tetragonal TiLi in P4/nmm, #129 was studied in PBEsol (remark: without LO-TO splitting), where its highest Γ-point phonon frequency equals 332 cm-1.
Within SevenNet-l3i5 (machine-learned potential), tetragonal Ti2WNi in P4/mmm, #123 is found to have an elastic constant C44 of 47.70 GPa, a Poisson's ratio (Voigt–Reuss–Hill average) of 0.381, a longitudinal sound speed in the polycrystalline material of 4.903 km/s, a speed of sound (shear waves, polycrystal) of 2.153 km/s and a θ_D from elastic constants of 294.7 K.
monoclinic BeCu2GeSe3S in Cm, #8 was studied in r2SCAN+rVV10, where its V/N equals 19.2 Å^3/atom.
orthorhombic NbRuRhCu in Pmmm, #47 was studied in PBEsol, where its V/N equals 13.8 Å^3/atom.
cubic ZrCo3B in Pm-3m, #221 was studied in MACE-MPA-0 (machine-learned potential), where its longitudinal sound speed in the polycrystalline material equals 6.357 km/s, its speed of sound (shear waves, polycrystal) equals 3.384 km/s and its θ_D from elastic constants equals 496.2 K.
antiperovskite Ca3SnO (-3% uniaxial strain along [111]) was studied in r2SCAN0, where its V/N equals 21.9 Å^3/atom. As measured, unstrained Ca3SnO (Pm-3m) has a volume of 22.59 Å³/atom (diffraction).
NiAuSn4 in P4/mmm was studied in PBEsol+DMFT, where its maximum long-time d-shell magnetic moment in the paramagnetic phase equals 0.045 μ_B, its maximum short-time (τ = 0) d-shell moment equals 0.953 μ_B and its quasiparticle mass enhancement equals 1.074.
Within HSE06, tetragonal Sr2CaAl in P4mm, #99 is found to have a θ_D from elastic constants of 220.7 K.